Simulation summary

DFT-LDA gives MgCoO2 (Pmmm, #47) (remark: doubtful) a density of states within about 0.4 eV of the Fermi level of 0.751 states/eV per atom.

WC gives Rb2O6BrCl (Cm, #8) (remark: doubtful: it includes the strain energy of another functional's geometry) a formation energy of -0.73 eV per atom.

PET-MAD-S 1.6 (machine-learned potential) gives YAg (Cmcm, #63) a lowest optical phonon at the zone centre (negative if imaginary) of 87.76 cm⁻¹.

DFT (PBE) predicts that Gd2In (P63/mmc) has a magnetic moment of 5.00 μB per atom.

revPBE gives Cd2AsI (P-6m2, #187) (at 1 GPa) a density of states within about 0.2 eV of the Fermi level of 0.220 states/eV per atom and a mean Fermi velocity of 4.875 10⁵ m/s.

DFT (PBE) predicts that MnTe (R-3m) has a largest spin moment on one atom of 3.903 μB. Experiment gives MnTe (P63/mmc) an ordered moment of 4.35 μB (single crystal, for Mn, single-crystal neutron diffraction at 90 K).

PET-OMAD-S+D3(BJ) (machine-learned potential) gives ZrSn3S8 (R-3m, #166) (+1.5% biaxial strain in the (0001) plane) a volume of 22.2 Å³ per atom.

DFT (PBEsol) gives ZrMnAu (C2/m, #12) a volume of 17.2 Å³ per atom.

GW (G0W0 from LDA) predicts that NaCl-type SrSe has a computed smallest direct gap of 4.046 eV. Experiment gives SrSe (Fm-3m) a smallest direct gap of 4.47 eV (single crystal, optical spectra).

DFT (PBE) predicts that murashkoite (FeP) (+2.25% shear strain between [010] and [001]) (remark: doubtful) has a density of states within about 0.2 eV of the Fermi level of 0.218 states/eV per atom.

DFT (PBEsol) gives SnSi3C2Ge2 (Pm, #6) (at 20 GPa) a volume of 13.5 Å³ per atom.

DFT-LDA gives KMgSb (P4/nmm) (-4.5% biaxial strain in the (001) plane, other dimensions held) a hole mass (harmonic mean over directions) of 0.447 m_e, an energy relative to the unstrained cell of 30.16 meV/atom and a mean in-plane stress, positive in tension of -3.966 GPa.